Calculated properties

At the DFT-PBEsol level, hexagonal Ti2SeS(11-20) (space group P-6m2) (9.8 Å film) shows an electron work function of 3.8 eV. At the HSE06@PBE level, rhombohedral zirconium nitride chloride (ZrNCl) (space group R-3m) shows a calculated largest gap near E_F of 2.979 eV and a calculated electronic gap between occupied and empty levels of 2.979 eV. Experimentally, it has a band gap of 2.5 eV. According to DFT-HSE06, a (001) surface slab of rubidium bromide (RbBr) (about 10 Å thick, with Ag for the outermost Rb) has an ionization potential of 7.5 eV. According to DFT-HSE06, a two-dimensional crystal of orthorhombic tin monoxide (SnO) (space group Pnma) (2 layers) has a calculated band-gap energy of 2.9 eV. Experimentally, SnO (P4/nmm) has an optical gap of 4.2 eV (nanostructure, 1 layer, electron energy-loss onset).